Calculations on BiP3S2Te4 (R3m, No. 160) with r²SCAN+D3(BJ)-ATM yield a V/N of 25.0 Å3/atom.
With r²SCAN+D4, we obtain for In5As2Sb3 (Imm2) (-3% biaxial strain in the (001) plane) a V/N of 31.1 Å3/atom.
Calculations on PdMoGeSi (Pmn2_1, No. 31) with HISS yield a V/N of 14.9 Å3/atom.
With r2SCAN, we obtain for Cs2KRbAg2P2 (Pm) a V/N of 32.4 Å3/atom.
With GFN1-xTB (tight binding), we obtain for Sn2Ge4SiC (Fmm2) a V/N of 22.0 Å3/atom.
With PET-OMat-S+D3(BJ) (machine-learned potential), we obtain for Ag2BaSiSe2S2 (Fmm2, No. 42) a V/N of 24.0 Å3/atom.
Calculations on ZnMgSeTe (R3m, No. 160) (-0.8% (0001) biaxial strain) with r2SCAN yield a V/N of 27.3 Å3/atom.
Calculations on RuO2 (P42/mnm) (-1.5% biaxial strain in the (001) plane) with PBEsol yield a V/N of 10.1 Å3/atom. Experiment gives unstrained RuO2 (P42/mnm) a volume of 10.45 Å³/atom (diffraction).